compound & space group & case & measured & theory & remark & result \\
\hline
alpha-AgSbS$_2$ & C2/c & initial symmetry: Cc (No. 9) & volume = 23.17 Å³/atom (diffraction) & DFT-r2SCAN & - & V/N 24 Å³/atom \\
Te$_2$Se & P6$_3$mc & +3% [0001] uniaxial strain & - & rev-vdW-DF2 & - & hole effective mass (harmonic mean over directions) 0.263 m_e; energy relative to the unstrained structure 2.237 meV/atom; tension-positive uniaxial stress 0.789 GPa \\
Nb2Mo3Se10 & Cm & -3.6% biaxial strain in the (001) plane & - & GFN1-xTB (tight binding) & doubtful: it relaxed to a cell whose proportions differ from the given one's by over 8% & electronic density of states near the Fermi level (within about 0.4 eV) 0.592 states/eV per atom; energy relative to the unstrained structure 22.24 meV/atom; average in-plane stress (tensile positive) -6.052 GPa \\
Ga$_2$Au$_2$Ni$_3$ & R-3m & - & - & BEEF-vdW & - & V/N 15 Å³/atom \\
NiNb$_8$ & Fmmm & under an applied pressure of 4 GPa & - & DFT-r2SCAN & - & electronic density of states near the Fermi level (within about 0.2 eV) 0.953 states/eV per atom \\
MoTaCN & P3m1 & - & - & DFT-r2SCAN & - & V/N 11 Å³/atom \\
Y$_6$As$_2$SbBi$_3$ & C2/m & -1.5% [100] uniaxial strain & - & DFT-PBEsol & - & electronic density of states near the Fermi level (within about 0.4 eV) 0.183 states/eV per atom; energy relative to the unstrained structure 2.817 meV/atom; tension-positive uniaxial stress -2.088 GPa \\
PbMn$_3$Ge$_2$ & P6/mmm & - & - & SevenNet-0 (machine-learned potential) & - & min. optical phonon freq. at Γ (imag. as negative) 32.54 cm-1 \\
PbAuF5 & P-1 & - & - & DFT-PBEsol & - & V/N 21 Å³/atom \\
Al$_8$Cu$_3$Ru & C222 & ε$_{biax}$ = +1.2% in the (010) plane & - & DFT-PBEsol & - & V/N 15 Å³/atom \\
CdNi$_2$Co & P4/mmm & - & - & DFT-PBEsol & - & C$_{12}$ 99.85 GPa; C$_{13}$ 147.1 GPa; C$_{33}$ 206.1 GPa; C$_{44}$ 97.06 GPa; largest local magnetic moment (spin contribution) 1.772 μB; ν$_{VRH}$ 0.322 \\
LaNi2O4 & I41/a & - & - & DFT-PBEsol & without LO-TO splitting & highest optical phonon frequency at Γ 638 cm-1 \\
NiCo$_4$Mn & P2/m & - & - & DFT-r2SCAN & - & net magnetization 1.9 μB/atom \\
Pd4Au2Ag3 & C2/m & - & - & EAM (force field) & - & Hill-averaged shear modulus G$_H$ 38.64 GPa; VRH Young's modulus 107.1 GPa; ν$_{VRH}$ 0.386; longitudinal sound speed in the polycrystalline material 3.948 km s⁻¹; v$_t$ (polycrystal) 1.703 km s⁻¹; Debye temperature from elastic constants 228.1 K \\
rocksalt KBr & - & - & electronic permittivity = 2.39 (298 K), refractive index = 1.52 (infrared window material) & PBEsol+D3(BJ) & - & relative permittivity ε$_r$ (electronic contribution, averaged over directions) 2.612; directionally averaged long-wavelength refractive index 1.616; Δn (n$_e$ − n$_o$) 0.000 \\
CoPtGeSi & P4mm & - & - & DFT-PBEsol & - & min. optical phonon freq. at Γ (imag. as negative) 130.9 cm-1 \\
Al$_5$Cu$_3$NiIr & P4mm & - & - & DFT-PBEsol & - & electronic density of states near the Fermi level (within about 0.2 eV) 0.303 states/eV per atom \\
B$_3$NP$_2$ & P3m1 & - & - & DFT-r2SCAN & - & V/N 10 Å³/atom \\
Sc$_2$Te$_3$ & Fddd & under an applied pressure of 2 GPa & Sc2Te3 (Fddd) at ambient pressure: volume = 29.41 Å³/atom (298 K, diffraction) & DFT-r2SCAN & - & V/N 29 Å³/atom \\
BiLaKCsSe$_4$ & P2/m & - & - & mBEEF & - & V/N 34 Å³/atom \\
GaCuOTe & P4/nmm & - & - & DFT-r2SCAN & - & electronic density of states near the Fermi level (within about 0.2 eV) 0.417 states/eV per atom \\
epsilon-FeSi & - & under an applied pressure of 12 GPa & - & DFT-r2SCAN & - & V/N 10 Å³/atom \\
RaO & F-43m & - & - & DFT-r2SCAN & - & bulk modulus 48 GPa \\
In$_2$S$_2$Te & R3m & -2.25% axial strain along [0001] at fixed cross-section & - & r2SCAN+D3(BJ) & - & mean distance to the closest neighbouring atom 2.708 Å; distance from tellurium to the closest atom in its first coordination shell 2.815 Å; distance from Te to its farthest first-shell neighbor 2.815 Å \\